First-principles data

| Crystal | Space group | System | Theory | Remark | Volume per atom [A^3/atom] | expt. |
|---|---|---|---|---|---|---|
| intermetallic Ta2Ir | I4/mmm, #139 | - | revTPSS | - | 16.6 | - |
| PbZrO3 | P21/m | -1.2% uniaxial strain along [010] | PET-OMAD-S (machine-learned potential) | - | 13.6 | unstrained PbZrO3 (Pbam): volume 14.27 Å³/atom (100 K, diffraction) |
| intermetallic AlCu5 | P2/m, #10 | - | DFT (PBEsol) | - | 11.8 | - |
| intermetallic Sc2Pd2Pb | P4/mbm, #127 | (110) biaxial strain, ε = -3% | DFT (PBEsol) | - | 18.4 | - |
| intermetallic CePt4In | F-43m, #216 | - | DFT (PBEsol) | - | 18.1 | - |
| Sc2TeS | R3m | -1% biaxial strain in the (10-10) plane | PET-OMat-S (machine-learned potential) | - | 21.0 | - |
| Ge2 Nb3 Si1 V3 | P-62m, #189 | spin-unpolarized | r2SCAN meta-GGA | - | 15.1 | - |
| Cu3 Li3 P2 S8 | P1, #1 | - | HSE06 hybrid DFT | - | 18.5 | - |
| intermetallic CoNiSn6 | R-3, #148 | - | optPBE-vdW | - | 23.8 | - |
| Pt5PbGe (platinum lead germanide) | P4/mmm, #123 | - | DFT (PBEsol) | - | 16.6 | - |
| intermetallic PuRh3 | Pm-3m, #221 | (111) biaxial strain, ε = +1.2% | HSE06 hybrid DFT | doubtful: the cells may be in different spin or electronic states, so their differences needn't come from the stated change | 16.2 | unstrained PuRh3 (Pm-3m): volume 16.11 Å³/atom (diffraction) |
| Al1 As3 Ga3 Sb1 | R3m, #160 | (0001) biaxial strain, ε = -2.4% | N12 | - | 23.1 | - |
| Cu1 Mg8 Pd2 Pt4 Zn1 | P2/m, #10 | - | r2SCAN meta-GGA | - | 15.6 | - |
| tungsten mononitride (WN) | P6_3mc, #186 | (0001) biaxial strain, ε = -0.8% | r2SCAN meta-GGA | - | 10.1 | unstrained WN (P-6m2): volume 10.23 Å³/atom (diffraction) |
| intermetallic YAgAl | C2/m, #12 | - | DFT (PBEsol) | - | 20.9 | - |
| Ag2ZnSnSTe3 | Cm | -2% biaxial strain in the (001) plane | DFT (PBEsol) | - | 28.3 | - |
| In3Sb2As | I-4m2 | - | AM05 | - | 32.6 | - |
| intermetallic Ta3VIr2 | Fmm2, #42 | - | PET-OMat-S (machine-learned potential) | - | 17.0 | - |
| intermetallic Ti3Co3Cu4 | P3m1, #156 | - | DFT (PBEsol) | - | 12.4 | - |
| palmierite-type strontium orthovanadate | - | - | MACE-MPA-0 (machine-learned potential) | - | 14.7 | volume 14.10 Å³/atom (diffraction) |
| Sc2In3AlN6 | P3m1 | +1.2% biaxial strain in the (0001) plane | PET-MAD-S 1.6 (machine-learned potential) | - | 11.6 | - |
| Hg1 Mn5 S4 Se2 | P3m1, #156 | - | r2SCAN meta-GGA | - | 24.1 | - |
| SnF3Br | Pmmn | - | rev-vdW-DF2 | - | 20.2 | - |
| At2 Ge1 Sc2 | R-3m, #166 | (0001) biaxial strain, ε = -2% | rev-vdW-DF2 | - | 28.6 | - |